DFT results

Formula	Space group	System	Method	Volume [Å³ per atom]	measured
monoclinic Sn4TeSeS6	C2, monoclinic	m/n superlattice, m = 2, n = 2	r2SCAN	31.0	-
trigonal TaWCN	P3m1, trigonal	-	PBE	10.8	-
BaPbSn2O6	P4/mmm	-	r2SCAN	13.9	-
hexagonal Mn3Fe3Sn2	P-6m2, hexagonal	-	MACE-MPA-0 (machine-learned potential)	14.4	-
GaAlP2	R3m	-	PBEsol	20.3	-
HfZrCN	C2/m	1 + 1 superlattice	PET-MAD-S 1.6 (machine-learned potential)	12.4	-
monoclinic HfZrSe2Te2	Cm, monoclinic	m/n superlattice, m = 1, n = 1	PBE+D3(BJ)	26.7	-
trigonal AlGaN2	P3m1, trigonal	m/n superlattice, m = 1, n = 1	RPBE	11.7	-
Li4TiS4	I-42m	-	PBE	20.9	-
anatase TiO2	I41/amd	-	PBE	11.7	volume 11.35 Å³/atom (298 K, diffraction)
monoclinic Zn4TeSeS2	Pm, monoclinic	m/n superlattice, m = 2, n = 2	r2SCAN	22.5	-
rhombohedral Na2TaNbO6	R3, rhombohedral	-	r2SCAN	11.9	-
NiZnSb	F-43m	-	MACE-MPA-0 (machine-learned potential)	17.7	-
trigonal InAlPSb	P3m1, trigonal	-	PBE	28.2	-
monoclinic Ta2MoWCN	P2/m, monoclinic	m/n superlattice, m = 2, n = 2	r2SCAN	13.0	-
tetragonal In2GaAs3	I-4m2, tetragonal	-	PBE	27.6	-
tetragonal La2AlGaO6	P4/mmm, tetragonal	m/n superlattice, m = 2, n = 2	PBEsol	11.2	-
Sn4SSe2Te	Pmmm	-	PBEsol	26.9	-
hexagonal ZrN	P6_3/mmc, hexagonal	-	PET-OMAD-S (machine-learned potential)	11.7	ZrN (Fm-3m): volume 11.99 Å³/atom (diffraction)
ZnHgSTe	P3m1	-	LDA	25.7	-
rhombohedral CsLuS2	R-3m, rhombohedral	-	LAK	28.6	-
trigonal LiAuB2C2	P-3m1, trigonal	-	r²SCAN+rVV10	10.4	-
cubic SrTiO3	Pm-3m, cubic	-	PBE	12.2	volume 11.91 Å³/atom (diffraction)
tetragonal CdMgZn2Se4	P-42m, tetragonal	-	PBE	25.9	-